Task: estimate the DFT (PBEsol) result for Au3Zn2 in Immm.
Answer: calculated band gap 0.00 eV

Q: What does DSH+SOC give for AgN2Te in P-1?
A: The calculated band gap is 1.01 eV.

Task: estimate the M06-SX result for Al2PAsO8 in Cmmm.
Answer: calculated band gap 4.72 eV

Task: estimate the DFT (r2SCAN) result for CaO$_2$ in Cmcm, No. 63.
Answer: calculated band gap 2.92 eV

Task: estimate the PBEsol+SOC result for FeAl in Cmcm, No. 63.
Answer: calculated band gap 0.00 eV
Experimentally, FeAl (Pm-3m) has a band gap of 0 eV (metallic, no gap).

Q: What does DFT (r2SCAN) give for Pt$_2$B in P6$_3$/mmc, No. 194 ((0001) in-plane biaxial strain of +0.75%)?
A: The calculated band gap is 0.00 eV.

Q: What does DD-r2SCANH give for NaAg$_3$TiS$_4$ in P$\bar{4}$3m, No. 215?
A: The calculated band gap is 2.97 eV.

Q: What does HSE06+D3(BJ) give for Sb$_4$O$_2$S$_2$TeSe in Cm, No. 8 (uniaxially strained by -1% along [010])?
A: The calculated band gap is 1.18 eV.